At the r²SCAN level, TiV2TaC4 [Pmm2] shows a lattice parameter a of 3.026 angstrom, a lattice parameter b of 4.288 angstrom, a cell parameter along the c axis of 6.051 angstrom, a calculated density of 8.010 g cm⁻³ and a mean nearest-neighbour distance of 2.108 angstrom.
According to LDA, AlIrZn2 [I-4m2] (remark: doubtful: it includes the strain energy of another functional's geometry) has a ΔEf of -0.38 eV/atom.
According to r²SCAN+SOC, PtTeSe [P3m1] has a calculated energy band gap of 0.00 eV.
According to HSE06, CdLaYAl [F-43m] has a bulk modulus K of 56 GPa.
According to MACE-MPA-0 (machine-learned potential), ScZnGaGe [Pmmm] (remark: without LO-TO splitting) has a top zone-centre optical mode of 245 cm-1.
At the r²SCAN+SOC level, ZrAgPdAu [Pmmm] shows a ΔEf of -0.31 eV/atom.
At the AM05 level, Zr2Ir [I4/mcm] shows a ΔEf of -0.65 eV/atom.
According to HSE06, PbBi2SnO6 [R3] has a calculated energy band gap of 3.40 eV.
Experimentally, unstrained SiS2 (I-42d) has a volume of 21.34 Å³/atom (diffraction). According to PBEsol, tetragonal SiS2 [I-42d] (-3% uniaxial strain along [001]) has a cell volume per atom of 21.6 Å³/atom.
According to r²SCAN, Cs2TlVSe4 [I-42m] (at 0.5 GPa) has a lattice parameter a of 8.515 angstrom, a cell parameter along the c axis of 7.726 angstrom, a calculated density of 4.962 g cm⁻³, a mean nearest-neighbour distance of 2.694 angstrom, a minimum distance from Tl to its nearest neighbors of 3.065 angstrom and a maximum first-shell Tl–neighbour separation r_max of 3.065 angstrom.
According to PBEsol, Ag3In3Te5Se [Cm] has a cell volume per atom of 25.3 Å³/atom.
At the PBEsol+D3 level, CaGaH5 [F-43m] shows a cell volume per atom of 9.1 Å³/atom.